Simulation summary

AgAu₂In₃ [P3m1] was studied in DFT (PBEsol), where its ρ equals 11.32 g/cm³, its average nearest-neighbor distance equals 2.842 Å, its lattice constant a equals 3.288 Å, its lattice constant c equals 13.26 Å and its mean Ag-site bond distance (CN = 6) equals 2.852 Å. In₂NSb [P3m1] was studied in DFT (PBEsol), where its ρ equals 6.489 g/cm³, its average nearest-neighbor distance equals 2.337 Å, its lattice constant a equals 3.876 Å, its lattice constant c equals 7.186 Å and its mean Sb-site bond distance (CN = 4) equals 2.805 Å. zinc-blende cadmium monosulfide [F-43m] (+2% biaxial strain in the (001) plane) was studied in DFT (PBE), where its ρ equals 4.562 g/cm³, its average nearest-neighbor distance equals 2.577 Å, its smallest first-neighbour distance of sulfur equals 2.577 Å, its longest S–neighbour distance in the first coordination sphere equals 2.577 Å and its relative change in the (001) interplanar spacing equals -2.877 %. As measured, unstrained CdS (cubic, F-43m) has a density of 4.82 g/cm³. In₂Ga₂AsP₃ [R3m] was studied in DFT (PBE), where its ρ equals 4.577 g/cm³, its average nearest-neighbor distance equals 2.464 Å, its lattice constant a equals 4.091 Å, its lattice constant c equals 40.33 Å and its mean P-site bond distance (CN = 4) equals 2.482 Å. Within DFT (PBE), vacancy-ordered double perovskite rubidium hexabromostannate(IV) is found to have a ρ of 3.839 g/cm³, an average nearest-neighbor distance of 2.926 Å, a lattice constant a of 11.00 Å and a mean Sn-site bond distance (CN = 6) of 2.651 Å. In experiments on it, a = 10.6 Å (J1_1 (K2PtCl6 type), diffraction). Within DFT (PBEsol), Ta₃IrSi₄ [Pm] is found to have a ρ of 11.80 g/cm³, an average nearest-neighbor distance of 2.498 Å, a lattice constant a of 4.987 Å, a b-axis lattice constant of 4.310 Å, a lattice constant c of 5.691 Å and a conventional unit cell angle β of 102.8 °. Within DFT (PBEsol), β′-AgZn [Pm-3m] (+0.75% uniaxial strain along [110]) (remark: doubtful: the k-mesh, or the interpolation on it, may be too coarse) is found to have a ρ of 9.545 g/cm³, an average nearest-neighbor distance of 2.690 Å, a smallest first-neighbour distance of silver of 2.690 Å, a longest Ag–neighbour distance in the first coordination sphere of 2.702 Å and a ⟨ε_⊥⟩ of -0.489 %. Within DFT (PBE), Co2RhNiP2 [P-62m] is found to have a ρ of 8.098 g/cm³, an average nearest-neighbor distance of 2.274 Å, a lattice constant a of 6.024 Å, a lattice constant c of 6.682 Å and a mean Rh-site bond distance (CN = 12) of 2.627 Å. InAlO3 [Pm-3m] was studied in DFT (LDA), where its ρ equals 6.501 g/cm³, its average nearest-neighbor distance equals 1.974 Å, its lattice constant a equals 3.646 Å and its mean In-site bond distance (CN = 12) equals 2.578 Å. Co5PtNi4 [P3m1] was studied in DFT (PBEsol), where its ρ equals 10.88 g/cm³, its average nearest-neighbor distance equals 2.435 Å, its lattice constant a equals 2.525 Å, its lattice constant c equals 20.03 Å and its mean Pt-site bond distance (CN = 12) equals 2.588 Å. Within DFT (LDA), HgSb [Pbca] is found to have a ρ of 9.564 g/cm³, an average nearest-neighbor distance of 2.751 Å, a lattice constant a of 6.581 Å, a b-axis lattice constant of 8.102 Å, a lattice constant c of 8.397 Å and a mean Hg-site bond distance (CN = 5) of 2.966 Å. PbZrO2Se [P4/mmm] was studied in DFT (PBEsol), where its ρ equals 7.323 g/cm³, its average nearest-neighbor distance equals 2.369 Å, its lattice constant a equals 4.137 Å, its lattice constant c equals 5.424 Å and its mean Pb-site bond distance (CN = 4) equals 2.925 Å. magnesium metasilicate [C2/m] (at 6 GPa) was studied in DFT (PBE), where its ρ equals 3.379 g/cm³, its average nearest-neighbor distance equals 1.696 Å and its mean Mg-site bond distance (CN = 3) equals 2.009 Å. As measured, MgSiO3 (phase not stated) at ambient pressure has a density of 3.28 g/cm³. NaCuTe [P4/nmm] was studied in DFT (PBEsol), where its ρ equals 5.379 g/cm³, its average nearest-neighbor distance equals 2.827 Å, its lattice constant a equals 4.324 Å, its lattice constant c equals 7.070 Å and its mean Te-site bond distance (CN = 4) equals 2.666 Å. When it is measured, a = 4.38, c = 7.11 Å (diffraction). Within DFT (PBEsol), SrCoAsO₂ [P4/mmm] is found to have a ρ of 5.779 g/cm³ and an average nearest-neighbor distance of 2.231 Å. Hf₂ZrGeO₈ [Pmm2] was studied in DFT (PBEsol), where its ρ equals 8.346 g/cm³, its average nearest-neighbor distance equals 2.010 Å, its lattice constant a equals 3.500 Å, its b-axis lattice constant equals 3.523 Å, its lattice constant c equals 10.47 Å and its mean Ge-site bond distance (CN = 4) equals 1.968 Å. HYO2 [Pmn21] was studied in DFT (PBE), where its ρ equals 4.298 g/cm³, its average nearest-neighbor distance equals 1.487 Å, its lattice constant a equals 3.510 Å, its b-axis lattice constant equals 4.882 Å, its lattice constant c equals 5.497 Å and its mean Y-site bond distance (CN = 6) equals 2.311 Å. NiFe [Fmmm] was studied in DFT (PBEsol), where its ρ equals 8.799 g/cm³, its average nearest-neighbor distance equals 2.448 Å, its lattice constant a equals 4.917 Å, its b-axis lattice constant equals 7.039 Å and its lattice constant c equals 9.992 Å. As measured, NiFe (tetrataenite, P4/mmm) has a density of 8.28 g/cm³. Ta5Cr5N12 [P321] was studied in DFT (PBEsol), where its ρ equals 10.25 g/cm³, its average nearest-neighbor distance equals 2.036 Å, its lattice constant a equals 4.983 Å, its lattice constant c equals 10.04 Å and its mean Cr-site bond distance (CN = 6) equals 2.033 Å. Al₂AsSb [Cm] (Cm order with 61% unlike pairs) was studied in DFT (PBEsol), where its ρ equals 4.008 g/cm³, its average nearest-neighbor distance equals 2.518 Å, its lattice constant a equals 21.73 Å, its b-axis lattice constant equals 4.192 Å, its lattice constant c equals 7.258 Å and its conventional unit cell angle β equals 109.5 °. Within DFT (r2SCAN), SnGe₅Si₂ [P3m1] (P3m1 order with 30% unlike pairs) is found to have a ρ of 4.768 g/cm³, an average nearest-neighbor distance of 2.444 Å, a lattice constant a of 4.033 Å and a lattice constant c of 26.60 Å. Within DFT (PBE), MgCd₂Zn₂S₅ [C2/m] is found to have a ρ of 4.808 g/cm³, an average nearest-neighbor distance of 2.563 Å, a lattice constant a of 11.81 Å, a b-axis lattice constant of 5.330 Å, a lattice constant c of 8.336 Å and a conventional unit cell angle β of 134.7 °. Within DFT (PBEsol), Ni₃Cr [I4/mmm] (remark: not the ground state) is found to have a ρ of 8.998 g/cm³, an average nearest-neighbor distance of 2.443 Å, a lattice constant a of 3.455 Å, a lattice constant c of 7.051 Å and a mean Cr-site bond distance (CN = 12) of 2.460 Å. MgZnSe₂ [P3m1] was studied in DFT (PBEsol), where its ρ equals 4.238 g/cm³, its average nearest-neighbor distance equals 2.484 Å, its lattice constant a equals 4.083 Å, its lattice constant c equals 13.44 Å and its mean Se-site bond distance (CN = 4) equals 2.508 Å. Within rev-vdW-DF2, PbCr2SiO6 [P4mm] is found to have a ρ of 5.835 g/cm³, an average nearest-neighbor distance of 1.899 Å, a lattice constant a of 3.676 Å, a lattice constant c of 9.166 Å and a mean Si-site bond distance (CN = 4) of 2.103 Å. Within DFT (r2SCAN), copper(II) aluminate [Fd-3m] is found to have a ρ of 4.585 g/cm³, an average nearest-neighbor distance of 1.914 Å, a lattice constant a of 8.072 Å and a mean Cu-site bond distance (CN = 4) of 1.951 Å. In the lab, it shows a density of 4.6 g/cm³ (spinel, X-ray density) and a = 8.086 Å (partly inverse spinel, inversion parameter 0.20). Within DFT (r2SCAN), cinnabar-type cadmium(II) telluride is found to have a ρ of 6.338 g/cm³, an average nearest-neighbor distance of 2.868 Å, a lattice constant a of 4.562 Å, a lattice constant c of 10.47 Å and a shortest interatomic distance involving Cd of 2.868 Å. Experimentally, CdTe (F-43m) has a density of 5.84 g/cm³. SnSi₃ [P-4m2] was studied in DFT (PBEsol), where its ρ equals 3.627 g/cm³, its average nearest-neighbor distance equals 2.432 Å, its lattice constant a equals 4.024 Å, its lattice constant c equals 5.738 Å and its mean Sn-site bond distance (CN = 4) equals 2.556 Å. HfCu [R-3m] was studied in DFT (PBEsol), where its ρ equals 11.63 g/cm³, its average nearest-neighbor distance equals 2.746 Å, its lattice constant a equals 3.091 Å, its lattice constant c equals 12.53 Å and its shortest interatomic distance involving Cu equals 2.746 Å. Within DFT (PBEsol), Ru₃Ni [Immm] is found to have a ρ of 11.74 g/cm³, an average nearest-neighbor distance of 2.436 Å, a lattice constant a of 2.753 Å, a b-axis lattice constant of 4.241 Å, a lattice constant c of 8.771 Å and a mean Ni-site bond distance (CN = 14) of 2.721 Å. ZnFeO2 [Pmmm] was studied in DFT (PBE), where its ρ equals 6.253 g/cm³, its average nearest-neighbor distance equals 2.164 Å, its lattice constant a equals 2.985 Å, its b-axis lattice constant equals 3.150 Å, its lattice constant c equals 4.329 Å and its mean Zn-site bond distance (CN = 6) equals 2.168 Å. Within PBE+D3(BJ), In₂TeSe [R3m] (remark: doubtful) is found to have a ρ of 5.679 g/cm³.